rhombohedral In2N5Sc2Y [R3m], +0.75% [1-100] uniaxial strain by PBE => unit cell dimension a 3.334 angstrom, lattice parameter c 40.12 angstrom, ρ 6.200 g/cc, mean nearest-neighbor separation 2.318 angstrom, shortest bond length from Y to its first coordination sphere 2.372 angstrom, longest Y–X distance (X = first-shell neighbor) 2.398 angstrom
orthorhombic HfNb2Si4Ta [Pmmm] by PBE => unit cell dimension a 3.622 angstrom, cell length b 4.717 angstrom, lattice parameter c 7.614 angstrom, ρ 8.393 g/cc, mean nearest-neighbor separation 2.618 angstrom, shortest bond length from Si to its first coordination sphere 2.599 angstrom
orthorhombic Al2Gd5Sb6 [Pbam] by PBE+U => unit cell dimension a 11.59 angstrom, cell length b 14.87 angstrom, lattice parameter c 4.275 angstrom
trigonal Cd2Mg2Se3Te [P3m1] by PBEsol => unit cell dimension a 4.343 angstrom, lattice parameter c 14.11 angstrom, ρ 4.596 g/cc, mean nearest-neighbor separation 2.618 angstrom
orthorhombic B3CCoPr [Pbam] by PBE => unit cell dimension a 5.832 angstrom, cell length b 11.31 angstrom, lattice parameter c 3.708 angstrom
tetragonal O5Ta2 [I4/mmm] by PBE => unit cell dimension a 5.292 angstrom, lattice parameter c 9.628 angstrom, ρ 5.443 g/cc, mean nearest-neighbor separation 1.922 angstrom, shortest distance between tantalum and a neighbouring atom 1.899 angstrom [expt.: O5Ta2 (phase not stated): density 8.2 g/cm³ (given as specific gravity)]
tetragonal CdMgTe2 [P-4m2], -0.8% [001] uniaxial strain by PBE => unit cell dimension a 4.665 angstrom, lattice parameter c 6.480 angstrom, ρ 4.614 g/cc, mean nearest-neighbor separation 2.828 angstrom, shortest bond length from Te to its first coordination sphere 2.816 angstrom, longest Te–X distance (X = first-shell neighbor) 2.865 angstrom
W3MoO12 [P4/mmm] by PBEsol => unit cell dimension a 7.606 angstrom, lattice parameter c 3.803 angstrom, ρ 6.337 g/cc, mean nearest-neighbor separation 1.900 angstrom, shortest bond length from W to its first coordination sphere 1.901 angstrom, longest W–X distance (X = first-shell neighbor) 1.907 angstrom
MgZn5O6 [Cm], -3% uniaxial strain along [100] by PBEsol => unit cell dimension a 11.47 angstrom, cell length b 3.284 angstrom, lattice parameter c 7.725 angstrom, ρ 5.268 g/cc, mean nearest-neighbor separation 1.966 angstrom, shortest bond length from Zn to its first coordination sphere 1.964 angstrom
tetragonal S2Sn [I4/m], -1.5% [001] uniaxial strain by PBEsol => unit cell dimension a 13.18 angstrom, lattice parameter c 3.661 angstrom, ρ 3.817 g/cc, mean nearest-neighbor separation 2.515 angstrom, shortest bond length from S to its first coordination sphere 2.494 angstrom, longest S–X distance (X = first-shell neighbor) 2.659 angstrom [expt.: unstrained S2Sn (berndtite, P-3m1): density 4.5 g/cm³ (synthetic)]
monoclinic Al3Zn2 [C2/m], -1% equibiaxial strain in (100) by PBEsol => unit cell dimension a 9.353 angstrom, cell length b 2.776 angstrom, lattice parameter c 6.831 angstrom, ρ 4.565 g/cc, mean nearest-neighbor separation 2.763 angstrom, shortest bond length from Al to its first coordination sphere 2.776 angstrom
rhombohedral CoNiSi4 [R-3m], +2% equibiaxial strain in (0001) by r2SCAN => unit cell dimension a 3.843 angstrom, lattice parameter c 18.29 angstrom, ρ 4.899 g/cc, mean nearest-neighbor separation 2.302 angstrom, shortest bond length from Ni to its first coordination sphere 2.342 angstrom, longest Ni–X distance (X = first-shell neighbor) 2.351 angstrom
CaMn2Se4 [Fd-3m] by PBE => unit cell dimension a 11.23 angstrom, ρ 4.369 g/cc, mean nearest-neighbor separation 2.644 angstrom
rhombohedral AlGaIn2O6 [R3], +1% [0001] uniaxial strain by PBEsol => unit cell dimension a 5.192 angstrom, lattice parameter c 13.71 angstrom, ρ 6.573 g/cc, mean nearest-neighbor separation 1.958 angstrom, shortest bond length from Al to its first coordination sphere 1.894 angstrom, longest Al–X distance (X = first-shell neighbor) 2.001 angstrom
trigonal MoS2Se2W [P3m1], +1.5% equibiaxial strain in (0001) by PBE+D3(BJ) => unit cell dimension a 3.261 angstrom, lattice parameter c 12.36 angstrom, ρ 7.322 g/cc, mean nearest-neighbor separation 2.458 angstrom, shortest bond length from Se to its first coordination sphere 2.530 angstrom, longest Se–X distance (X = first-shell neighbor) 2.538 angstrom
Rb2MnTe2 [Ibam], at 2 GPa by PBEsol => unit cell dimension a 7.306 angstrom, cell length b 14.11 angstrom, lattice parameter c 6.800 angstrom, ρ 4.558 g/cc, mean nearest-neighbor separation 3.016 angstrom, shortest bond length from Te to its first coordination sphere 2.685 angstrom [expt.: Rb2MnTe2 (Ibam): a = 7.667, b = 14.571, c = 6.996 Å (diffraction, on the paper's own axes)]
monoclinic GeO4Sn3 [Cm] by rev-vdW-DF2 => unit cell dimension a 5.024 angstrom, cell length b 4.623 angstrom, lattice parameter c 11.83 angstrom, ρ 5.957 g/cc, mean nearest-neighbor separation 2.082 angstrom, conventional unit cell angle β 91.30 deg
MgZn3O4 [Cm] by PBEsol => unit cell dimension a 11.80 angstrom, cell length b 3.255 angstrom, lattice parameter c 5.609 angstrom, ρ 4.980 g/cc, mean nearest-neighbor separation 1.969 angstrom, conventional unit cell angle β 118.4 deg
tetragonal CoFe2Ni [P4/mmm], +1% equibiaxial strain in (001) by LDA => unit cell dimension a 2.438 angstrom, lattice parameter c 6.818 angstrom, ρ 9.399 g/cc, mean nearest-neighbor separation 2.409 angstrom, shortest bond length from Co to its first coordination sphere 2.399 angstrom, longest Co–X distance (X = first-shell neighbor) 2.438 angstrom
monoclinic Co4NiRh [Cm], +3% equibiaxial strain in (001) by PBE => unit cell dimension a 9.556 angstrom, cell length b 2.647 angstrom, lattice parameter c 5.841 angstrom, ρ 9.262 g/cc, mean nearest-neighbor separation 2.470 angstrom, shortest bond length from Ni to its first coordination sphere 2.436 angstrom
orthorhombic Mo2NbTaW2 [Amm2] by PBEsol => unit cell dimension a 3.178 angstrom, cell length b 4.519 angstrom, lattice parameter c 13.46 angstrom, ρ 14.32 g/cc, mean nearest-neighbor separation 2.716 angstrom, shortest bond length from Ta to its first coordination sphere 2.762 angstrom
MnCu2Ti2F14 [Cm] by PBE+U => unit cell dimension a 8.763 angstrom, cell length b 6.218 angstrom, lattice parameter c 9.569 angstrom, conventional unit cell angle β 95.70 deg
SrGa2Se4 [Cccm] by r2SCAN => unit cell dimension a 6.290 angstrom, cell length b 10.98 angstrom, lattice parameter c 11.04 angstrom, ρ 4.733 g/cc, mean nearest-neighbor separation 2.530 angstrom, shortest bond length from Ga to its first coordination sphere 2.401 angstrom
HfTiZr2O8 [I-42m], +2.25% biaxial strain in the (001) plane by r2SCAN => unit cell dimension a 5.147 angstrom, lattice parameter c 10.30 angstrom, ρ 6.537 g/cc, mean nearest-neighbor separation 2.000 angstrom, shortest bond length from Zr to its first coordination sphere 2.082 angstrom, longest Zr–X distance (X = first-shell neighbor) 2.082 angstrom